Computed values

| formula | space group | case | functional | remark | volume per atom [Å³ per atom] | expt. |
|---|---|---|---|---|---|---|
| Sn$_3$ZnO$_4$ | Amm2 | -1% biaxial strain parallel to (001) | MACE-MPA-0+D3(BJ) (machine-learned potential) | - | 17.8 | - |
| Sc$_2$SnO$_2$ | I4/mmm | - | HSE06 | - | 17.0 | - |
| TiAu$_4$ | I4/m | +1.6% biaxial strain parallel to (110) | mBEEF | - | 16.7 | - |
| CdCN$_2$ | R$\bar{3}$m | uniaxial [11$\bar{2}$0] strain of +0.75% | PBEsol | - | 13.1 | unstrained CdCN2 (R-3m): volume = 13.10 Å³/atom (diffraction) |
| NaScO$_2$ | P6$_3$/mmc | - | SCAN | - | 11.7 | NaScO2 (R-3m): volume = 11.77 Å³/atom (diffraction) |
| MoWFe8 | Cmmm | - | PET-OMat-S (machine-learned potential) | - | 12.4 | - |
| Ba$_8$Ge$_2$AsP | I4/mmm | - | HSE06 | - | 41.1 | - |
| InO | I4/mmm | - | LDA | - | 17.6 | - |
| MgIn$_3$O | Pm$\bar{3}$m | - | TM | - | 21.6 | - |
| MnP-type WP | - | +4.5% biaxial strain parallel to (001) | PBEsol | - | 15.0 | unstrained WP (Pnma): volume = 14.39 Å³/atom (diffraction) |
| solid hydrogen peroxide (HO) | P41212 | - | LDA | - | 6.3 | volume = 8.24 Å³/atom (diffraction) |
| MgHfGa$_2$ | P4/mmm | - | PET-OMAD-S (machine-learned potential) | - | 17.3 | - |
| Ta$_3$AlC$_2$ MAX phase | - | - | TM | - | 13.1 | volume = 13.32 Å³/atom (293 K, diffraction) |
| Ag7Sn | Fm-3m | +1.5% biaxial strain in the (111) plane | PBEsol | - | 17.7 | - |
| Sr2ZnCuO4 | Amm2 | - | BLYP | doubtful | 14.7 | - |
| TiWAl | P63/mmc | - | MS2 | - | 15.4 | - |
| Lu$_2$SSeH$_2$ | P$\bar{3}$m1 | - | PBEsol | - | 14.4 | - |
| Pt$_6$Ge$_2$S | P$\bar{6}$2m | - | WC | doubtful: it relaxed to a cell whose proportions differ from the given one's by over 8% | 15.3 | - |
| Sc$_3$ZnAl$_2$ | P4/mmm | -3% biaxial strain parallel to (110) | MACE-MPA-0 (machine-learned potential) | - | 18.3 | - |
| ordered Sc$_{0.25}$Al$_{0.75}$N | Amm2 | uniaxial [010] strain of -1.6% | SOGGA | - | 11.3 | - |
| Li₄TeSeS₄ | C2/m | - | HSE06 | - | 19.0 | - |
| Ge$_2$As$_2$Te$_5$ | P$\bar{3}$m1 | uniaxial [11$\bar{2}$0] strain of -1.5% | rVV10 | - | 28.9 | - |
| GaAl$_2$P$_3$ | Imm2 | uniaxial [100] strain of +2% | r2SCAN | - | 20.6 | - |
| LaCeIr$_2$Ga$_6$ | Amm2 | +1% biaxial strain parallel to (001) | SOGGA | - | 18.9 | - |